Simulation summary

Calculations on a (010)-oriented surface of intermetallic Ca2AuGa (space group Amm2, orthorhombic) (6.1 Å thick film) with HSE06 (remark: doubtful: it includes the strain energy of another functional's geometry) yield a surface energy γ of 0.7 J/m2.
Calculations on β-MgMoO4 with RS-DDH yield a computed largest energy gap near the Fermi level of 6.753 eV and a computed HOMO-LUMO gap of 6.753 eV. In experiments on it, the optical gap is 4.97 eV (the energy at which the edge's Urbach tails converge, from 100 to 500 K, by optical absorption, on a single crystal).
With r2SCAN, we obtain for P_i^0 in indium aluminum phosphide In7AlP8 (space group Fmm2, orthorhombic) (periodic cell with 32 atoms) a maximum change in position of a host atom of 0.984 Å.
Calculations on the plutonium cobalt carbide PuCoC2 (space group Amm2, orthorhombic) with HSE06 yield a DOS near E_F (about ±0.2 eV) of 0.076 states/eV per atom, a DOS spin polarization near E_F of 81.78 % and a maximum spin magnetic moment on a single atom of 4.528 Bohr magnetons.
With PBEsol+DMFT, we obtain for intermetallic Sc2NiGa (space group P4/mmm, tetragonal) a computed bandgap energy of 0.0 eV.
With HSE06, we obtain for Co_Ag in Ag2CdSnS3Se (space group Cm, monoclinic) (substituted fraction x = 1/8) (remark: doubtful: the moment doesn't fit the electron count, so bands are partly filled on this k-mesh) a computed largest energy gap near the Fermi level of 1.048 eV, a computed HOMO-LUMO gap of 0.000 eV, a net spin magnetization integrated over the cell of 2.25 Bohr magnetons and a maximum spin magnetic moment on a single atom of 2.099 Bohr magnetons.
Calculations on a neutral Ni-on-Ge antisite in Mn2Ni5Ge (space group Pbam) (32-atom cell) with BEEF-vdW yield a DOS near E_F (about ±0.4 eV) of 0.651 states/eV per atom, a DOS spin polarization near E_F of 8.44 %, a net spin magnetization integrated over the cell of 36.94 Bohr magnetons and a maximum spin magnetic moment on a single atom of 3.382 Bohr magnetons.
Calculations on the iron platinum nitride Fe3PtN (space group Pm-3m, cubic) with SCAN yield a DOS near E_F (about ±0.4 eV) of 0.703 states/eV per atom, a DOS spin polarization near E_F of -74.15 % and a maximum spin magnetic moment on a single atom of 2.850 Bohr magnetons.
Calculations on a (100)-oriented surface of Cs2OsO2Cl4 (space group I4/mmm, tetragonal) (3.6 Å thick film) with HSE06 yield an avg. NN distance r_NN of 2.397 Å, a separation of the film's two opposite outermost atomic planes of 3.400 Å and a shortest interatomic distance d_min of 1.721 Å.
Calculations on As substituting for Pd in Pd3In7 (space group Im-3m) (1 in 12) with r2SCAN (remark: doubtful) yield a DOS near E_F (about ±0.4 eV) of 0.245 states/eV per atom.
Calculations on intermetallic Fe2PdCo6 (space group C2/m, monoclinic) with PBEsol yield a DOS near E_F (about ±0.4 eV) of 1.086 states/eV per atom, a DOS spin polarization near E_F of -52.01 % and a maximum spin magnetic moment on a single atom of 2.648 Bohr magnetons.
Calculations on the (10-10) surface of SrZn2 (space group P63/mmc) (10.0 Å film) with HSE12s yield a computed bandgap energy of 0.0 eV.
Calculations on the (100) surface of Ta5Co (space group C2/m) (19.2 Å film) with N12 yield a work function φ of 3.8 eV.
Calculations on Zn5S3Se2 (space group Immm, orthorhombic) with r2SCAN yield a ΔH_f of -0.6 eV/atom.
Calculations on intermetallic SrAu2Al (space group Cmcm, orthorhombic) with r2SCAN yield a DOS near E_F (about ±0.4 eV) of 0.419 states/eV per atom.
With PBEsol, we obtain for Sb_Mg in Mg2TeO5 (space group C2/c, monoclinic) (substituted fraction x = 1/12) a net spin magnetization integrated over the cell of 1 Bohr magnetons and a maximum spin magnetic moment on a single atom of 0.171 Bohr magnetons.
Calculations on a (001)-oriented surface of intermetallic Hf2Ni3Cu4 (space group C2/m, monoclinic) (6.0 Å thick film) with PBEsol yield a DOS near E_F (about ±0.2 eV) of 0.770 states/eV per atom.
Calculations on Ga5P2AsSb2 (space group C2) with r2SCAN yield a computed largest energy gap near the Fermi level of 0.583 eV and a computed HOMO-LUMO gap of 0.583 eV.
With MACE-MPA-0 (machine-learned potential), we obtain for Br substituting for O in antiperovskite Ca3SnO (space group Pm-3m) (1 in 8) a substitution energy E_sub of 5.4 eV.
Calculations on the (11-20) surface of La2RuSi (space group R3m) (10.4 Å film) with optB88-vdW yield a work function φ of 3.3 eV.
With PBEsol+DMFT, we obtain for a (110)-oriented surface of Ti2CO (space group I4_1/amd, tetragonal) (6.0 Å thick film) a computed bandgap energy of 0.0 eV.
With r2SCAN, we obtain for the (100) surface of CoPd5 (space group Cmmm) (5.7 Å film) a work function φ of 4.9 eV.
With r2SCAN+rVV10, we obtain for a (100)-oriented surface of hafnium ruthenium nickel silicide HfRuNiSi2 (space group I-4m2, tetragonal) (7.6 Å thick film) a work function φ of 4.7 eV.
Calculations on V_Li^0 (site 1 of 2) in lithium yttrium scandium selenide Li2YScSe4 (space group P2/m, monoclinic) (32-atom host supercell, chemical potentials taken from the elemental phases) with PET-OMat-S+D3(BJ) (machine-learned potential) yield a formation enthalpy of 2.7 eV.